Within DFT-HSE06, V<sub>Al</sub><sup>0</sup> (site 1 of 2) in TiRu<sub>4</sub>Al<sub>3</sub> (I4/mmm) (32-atom supercell) is found to have a density of states within about 0.4 eV of the Fermi level of 0.616 states/eV per atom.
Within DFT-r2SCAN, a RuIr<sub>5</sub>(110) slab (P4/mmm) (film 7.6 angstroms in thickness) is found to have a density of states within about 0.2 eV of the Fermi level of 1.277 states/eV per atom.
Ge<sub>Al</sub> in CoNiCuAl (F-43m) (site fraction 1/8) was studied in DFT-r2SCAN, where its substitution energy equals 0.34 eV.
Within SevenNet-0 (machine-learned potential), the (100) surface of V4Co5 (I4/mmm) (7.6 Å film) is found to have a surface energy of 2.88 J/m².
Fe<sub>Cu</sub> (site 2 of 5) in Y<sub>2</sub>Cu<sub>7</sub>Al (P-4m2) (site fraction 1/28) was studied in DFT-PBEsol (remark: doubtful), where its net spin moment of the cell equals 2.03 μB.
Within DFT (LDA), a Zr<sub>2</sub>FeIn(110) slab (P4/mmm) (film 8.9 angstroms in thickness) is found to have a work function of 3.94 eV.
Hf<sub>5</sub>TaAg<sub>2</sub> (P-4m2) was studied in DFT-PBEsol, where its volume equals 19.4 Å³ per atom.
ordered TiPtGe<sub>0.5</sub>Si<sub>0.5</sub> (R3m) was studied in rSCAN (remark: doubtful: it includes the strain energy of another functional's geometry), where its formation energy equals -0.99 eV per atom.
Within r2SCAN+rVV10, Hf<sub>Ti</sub> in TiTaCo<sub>3</sub>Cu (R3m) (site fraction 1/4) is found to have a substitution energy of -0.15 eV.
perovskite sodium iron trifluoride was studied in DFT-PBEsol, where its volume equals 12.0 Å³ per atom. Experiment gives NaFeF3 (Cmcm) a volume of 11.95 Å³/atom (300 K, diffraction).
The (0001) surface of MgNi2Cu3 (R-3m) (6.3 Å film) was studied in DFT-PBEsol, where its work function equals 4.38 eV.
Within DFT-r2SCAN, a EuAuAs(11-20) slab (P6<sub>3</sub>/mmc) (film 4.4 angstroms in thickness) is found to have a surface energy of 0.89 J/m².
The (100) surface of RhPdAs (P4/nmm) (9.6 Å film) was studied in HISS, where its calculated band gap equals 0.00 eV.
Within r2SCAN+D3(BJ), Sb<sub>Se</sub> (site 2 of 3) in Cd<sub>2</sub>Zn<sub>4</sub>S<sub>3</sub>Se<sub>3</sub> (Pm) (site fraction 1/6) (remark: doubtful) is found to have a net spin moment of the cell of 0.333 μB and a largest spin moment on one atom of 0.088 μB.
Within HSE12, a CaAu<sub>3</sub>Zn<sub>3</sub>(0001) slab (P6<sub>3</sub>/m) (film 6.3 angstroms in thickness) is found to have a calculated band gap of 0.00 eV.
Ti<sub>3</sub>Ni<sub>3</sub>Ge<sub>2</sub>Si (P-62m) was studied in HSE12s, where its calculated band gap equals 0.00 eV.